Computed values

[DFT-PBEsol] NbIrSi in Pnma, #62: lattice parameter along the a axis = 6.391 angstrom, lattice parameter b = 3.781 angstrom, c = 7.265 angstrom, density = 11.85 g/cm3, mean nearest-neighbour (NN) spacing = 2.485 angstrom, minimum interatomic distance = 2.395 angstrom; vs experimental value: a = 6.413, b = 3.795, c = 7.277 Å (diffraction, on the paper's own axes)
[PBE+D3] chalcopyrite CuInSe2 (remark: doubtful: it includes the strain energy of another functional's geometry): formation enthalpy = -0.46 eV per atom; vs experimental value: formation enthalpy -200 kJ/mol, or -0.52 eV/atom
[DFT-PBE] LuTaO4 in P2/c, #13 (remark: doubtful): conduction-band effective mass = 1.58 m_e
[DFT (LDA)] HfN in Immm: density of electronic states g(E) within roughly 0.4 eV on either side of the Fermi level = 0.294 states/eV per atom
[mBJ] ordered K0.5Rb0.5Mg2AsS in C222, #21 (remark: doubtful): directionally averaged hole effective mass (harmonic mean) = 4.707 m_e
[PBE+D3(BJ)] Pt3Se4S2 in R3, #146, sheet, 2 layers: energy of cleavage = 0.69 J/m^2
[LAK] ordered CdSe0.5S0.5 in P-4m2, #115: cell volume per atom = 28.4 Å^3/atom
[PET-MAD-S 1.6 (machine-learned potential)] W4Re in C2/m, #12: formation enthalpy = 0.02 eV per atom
[MACE-MPA-0 (machine-learned potential)] MgCdZn4O6 in P3: cell volume per atom = 13.0 Å^3/atom
[DFT-PBEsol] CoNiSi4 in P4/mmm, #123, Mn_Ni center, 1 in 4: density of electronic states g(E) within roughly 0.4 eV on either side of the Fermi level = 0.335 states/eV per atom, spin polarization P close to the Fermi level = -11.06 %, total magnetic moment per cell = 0.986 Bohr magnetons, largest local magnetic moment (spin contribution) = 0.884 Bohr magnetons
[BLYP] layered LiCoO2 in R-3m, #166, V_Co^0 center, 28-atom cell: total magnetic moment per cell = 3 Bohr magnetons, largest local magnetic moment (spin contribution) = 0.358 Bohr magnetons
[DFT-r2SCAN] ThNiIn in P-62m, #189, Pt_Ni center (next to 3 In and 6 Th), 11.1% Pt: lattice parameter along the a axis = 7.373 angstrom, c = 4.144 angstrom, doped-site bond distance d_avg, averaged over the 9 nearest neighbours = 3.006 angstrom, ΔV_atom/V_atom = 1.171 %
[DFT-PBEsol] TaVO5 in P2_1/m, #11, (010) face, 3.7 Å film: E_surf = 0.53 J/m^2
[MACE-MPA-0 (machine-learned potential)] ordered Hf0.5Zr0.5As2 in Pmn2_1, #31: Voigt–Reuss–Hill shear modulus = 67.65 GPa, polycrystalline Young's modulus (Hill) = 168.3 GPa
[DFT-PBEsol] ordered TiSe0.5S0.5 in Imm2, #44, (100) face, 8.2 Å film: work function = 3.75 eV
[DFT-PBEsol] TiVSi2 in Immm, #71, (100) face, 6.8 Å film: E_surf = 2.04 J/m^2